Calculated properties

We ran r²SCAN on Li5TaSi2O9 (P4mm) and found that its net spin moment is 0.00 μB/atom.
We ran r²SCAN on SrCuPF (P4/nmm) and found that its formation enthalpy is -1.98 eV per atom.
We ran GGA-PBEsol on anti-NiAs-type niobium nitride and found that its resistivity of a square wire of width 8 nm at room temperature is 25.4 μΩ-cm.
We ran r²SCAN on Ti$_2$TaSb (Fm$\bar{3}$m) and found that its volume per atom is 17.4 Å3/atom.
When NaLiAg$_2$O$_2$ (Ibam) is calculated with r²SCAN, the largest principal effective mass of holes is 1.719 m_0 and the minimum vertical separation between the two highest valence bands near the VBM is 0.24 eV.
We ran r²SCAN on KYO$_2$ (R$\bar{3}$m) (temperature: 300, grain: 20) and found that its maximum directional lattice thermal conductivity at room temperature from the Boltzmann transport equation with r2SCAN is 10.96 W/(m·K), its mean κ$_{lat}$ at room temperature with no phonon–isotope scattering (r2SCAN phonon BTE) is 8.91 W/(m·K), its four-phonon scattering rate of heat-carrying phonons normalized to their total rate at room temperature (Boltzmann equation, r2SCAN functional) is 9 % and its r2SCAN BTE mean free path Λ$_{50}$ at 50% thermal conductivity accumulation at room temperature is 18.8 nm.
When Ta$_4$MoTe$_2$ (I4/mmm) is calculated with r2SCAN+rVV10, for the best-conducting or the mean polarisation, the lowest plasmon excitation energy (polarization-averaged or polarized along the best-conducting direction) is 21.10 eV.
When Tl2SnS3 (C2/m) is calculated with r2SCAN+rVV10, the volume per atom is 27.1 Å3/atom. In experiments on Tl2SnS3 (C2/m), the volume is 27.15 Å³/atom (diffraction).